[r²SCAN] chromium tin germanide (Cr2SnGe) (space group P-3m1): cell volume per atom = 20.8 Å^3/atom
[derived from r2SCAN+rVV10 and from the RPA on formation and cohesion (on r2SCAN's orbitals)] ScZnPS (space group P3m1): volumetric heat of formation (RPA, exothermic positive) = 10.79 kJ/cm³
[r²SCAN] gold hafnium oxide (Au2Hf2O5) (space group P21/c): cell volume per atom = 13.0 Å^3/atom
[r2SCAN+U] PtTiF4 (space group Pmma): maximum local magnetic moment = 0.59 μB, magnetization = 0.07 T, absolute spin polarisation at the Fermi level = 86 %, FM stabilisation energy against the most favourable competing order = 6 meV per magnetic atom
[r²SCAN] tantalum molybdenum nitride (Ta2MoN5) (space group Cmcm) (remark: the magnetic order is undecided): magnetization M = 0.00 μB/atom
[r²SCAN] calcium iron carbide (CaFeC2) (space group Cc): maximum local magnetic moment = 1.97 μB, magnetization = 0.00 T, FM stabilisation energy against the most favourable competing order = -2.7 meV per magnetic atom
[r²SCAN] LiBeSc5V2N8 (space group P3m1): ρ = 4.45 g/cc, signed distance to the hull of all other phases (positive above) = 100 meV/atom, atomization energy per atom = 5.98 eV atom⁻¹, electronic DOS g(E_F) = 0.18 per eV per atom
[r²SCAN] LuGa3O6 (space group Pbca): cell volume per atom = 11.8 Å^3/atom
[r2SCAN+rVV10] Y2Cu2MgS5 (space group Cmc21): formation energy from the elements = -1.57 eV atom⁻¹
[r²SCAN] copper molybdenum oxide (Cu2MoO6) (space group C2/m) (remark: the magnetic order is undecided): maximum local magnetic moment = 0.60 μB, magnetization = 0.00 T, FM stabilisation energy against the most favourable competing order = -44 meV per magnetic atom
[r²SCAN] aluminum orthotantalate (space group I41/a): magnetization M = 0.00 μB/atom
[r²SCAN] scandium boride (Sc4B) (space group I4/mmm): ρ = 2.85 g/cc, signed distance to the hull of all other phases (positive above) = 212 meV/atom, atomization energy per atom = 4.52 eV atom⁻¹, electronic DOS g(E_F) = 0.72 per eV per atom
[the RPA on a reaction (on r2SCAN's orbitals, with some energies from r2SCAN)] CaPtH6 (space group R-3m) (remark: from its rivals): average energy to remove all H2 in the random phase approximation = 0.43 eV per molecule
[r²SCAN] potassium lithium silicide (K7LiSi8) (space group Pa-3): cell volume per atom = 30.4 Å^3/atom
[r²SCAN] gallium niobium oxide (GaNbO3) (space group P21/m): cell volume per atom = 16.3 Å^3/atom
[r2SCAN+rVV10] SiTeSe (space group P42/nmc): ρ = 4.44 g/cc, signed distance to the hull of all other phases (positive above) = 42 meV/atom, atomization energy per atom = 3.59 eV atom⁻¹
[r²SCAN] iron tantalum oxide (Fe7Ta3O18) (space group P312): cell volume per atom = 12.0 Å^3/atom
[r2SCAN+U+rVV10] bismuth iron palladium oxide (Bi2FePdO6) (space group P1): computed E_g = 1.19 eV
[r²SCAN] calcium beryllium phosphide (CaBe5P4) (space group P63mc), (0001) surface (remark: may be polar): surface formation energy = 0.58 J/m2
[r²SCAN] yttrium titanium nitride (YTiN2) (space group C2/m): ρ = 5.68 g/cc, signed distance to the hull of all other phases (positive above) = 86 meV/atom, atomization energy per atom = 6.46 eV atom⁻¹, electronic DOS g(E_F) = 0.31 per eV per atom
[r²SCAN] scandium germanide (Sc2Ge5) (space group Cmmm): magnetization M = 0.00 μB/atom
[r2SCAN+rVV10] calcium silicofluoride (space group Fm-3m): modulus of elasticity in shear = 29 GPa, tensile modulus = 77 GPa
[r2SCANh] Rb2Ba5MgFe4W2O19 (space group P63mc): formation energy from the elements = -2.53 eV atom⁻¹
[r²SCAN] LiCu2BP2O8(OH)2 (space group C2/c): formation energy from the elements = -1.88 eV atom⁻¹
[r²SCAN] Ti-Ga-Sn compound TiGa2Sn2 (space group C2/m): magnetization M = 0.00 μB/atom
[r²SCAN] chromium silicide (Cr2Si) (space group Cmcm): formation energy from the elements = -0.13 eV atom⁻¹
[r2SCAN+rVV10] cadmium thorium protactinium telluride (CdTh3Pa2Te4) (space group P4/mmm): formation energy from the elements = -0.81 eV atom⁻¹
[HSE06] lithium calcium ruthenium oxide (LiCa3RuO6) (space group R-3c): maximum local magnetic moment = 1.62 μB, magnetization = 0.00 T, FM stabilisation energy against the most favourable competing order = -21.1 meV per magnetic atom
[r2SCAN+U+rVV10] Mn3Si2O9 (space group Cm) (remark: the magnetic order is undecided): maximum local magnetic moment = 3.29 μB, magnetization = 0.22 T, FM stabilisation energy against the most favourable competing order = -5 meV per magnetic atom
[HSE06] Sr5GeP2 (space group P21/c): magnetization M = 0.00 μB/atom
[harmonic phonons (r2SCAN+U, with PBEsol+U's Born charges)] monoclinic double perovskite Lu2NiMnO6: lowest ω_opt(Γ) (r2SCAN+U, < 0 if imaginary) = 77 cm-1, highest Γ-point phonon frequency without LO-TO splitting (r2SCAN+U) = 647 cm-1, minimum phonon frequency over cell-doubling q-points calculated with r2SCAN+U (negative values indicate imaginary modes) = 63 cm-1, lowest phonon frequency ω_min in r2SCAN+U (negative if imaginary, otherwise set to 0) = 0 cm-1, highest lattice vibrational frequency from r2SCAN with a Hubbard U correction = 673 cm-1, ⟨ω_ph⟩ (r2SCAN+U) = 353 cm-1
[r²SCAN] YNiSn (space group Pnma): cell volume per atom = 20.2 Å^3/atom [experiment: volume = 20.30 Å³/atom (diffraction)]